DFT results

| crystal | space group | measured | theory | volume [Å³ per atom] |
|---|---|---|---|---|
| RbGaO2 | Pbca | - | HSE06 | 16.4 |
| Zr2Be17 | R-3m | - | r²SCAN+rVV10 | 9.4 |
| VBaTlO₄ | Pnma | volume = 17.25 Å³/atom (diffraction) | r²SCAN+rVV10 | 17.1 |
| trivanadium silicide (V₃Si) | P4₂/n | V3Si (Pm-3n): volume = 13.15 Å³/atom (diffraction) | r2SCAN | 13.3 |
| BiMgNa | P6̄2m | - | r²SCAN+rVV10 | 27.2 |
| Sr8Bi5Br | I-4 | - | r²SCAN+rVV10 | 36.6 |
| Dy3AsSe2 | Immm | - | r²SCAN+rVV10 | 23.6 |
| SnCaSr | Pnma | volume = 35.12 Å³/atom (diffraction) | HSE06 | 35.3 |
| ytterbium(II) oxide (YbO) | Fm3̄m | volume = 14.35 Å³/atom (diffraction) | r²SCAN+rVV10 | 13.4 |
| Sc2NiSi3 | Pmmn | - | r2SCAN | 15.8 |
| Y₄CS₃ | R3̄m | - | r²SCAN+rVV10 | 19.9 |
| HgXe₇I₈F₅₆ | C2/m | - | r²SCAN+rVV10 | 16.2 |
| Ga8Al7BiAs8P8 | P1 | - | HSEsol | 21.8 |
| Nb₃Te₄S₂ | C2/m | - | vdW-DF3-opt2 | 24.1 |
| In₅Ag₃Ca₂ | Cmc2₁ | - | r2SCAN | 23.7 |
| Ta₃₂MgSr₇O₈₈ | P312 | - | r2SCAN | 13.0 |
| Al₄₀Sc₂₃BiO₉₆ | C222 | - | r2SCAN | 10.0 |
| PaSbO5 | Pmma | - | r2SCAN | 14.2 |
| Mg8Hg8Zn16Se31S | Cm | - | HSEsol | 24.6 |
| Pd7Se2 | P21/c | volume = 15.45 Å³/atom (diffraction) | r2SCAN | 15.8 |
| Ge₃As₂Te₆ | R3̄m | - | vdW-DF-cx | 26.7 |
| NiIrSi | Pnma | - | r2SCAN | 12.2 |
| W₈PdBa₇O₃₂ | P1 | - | B3LYP | 17.5 |
| Co₃Zr₂Si₅ | Ibam | - | r2SCAN | 13.6 |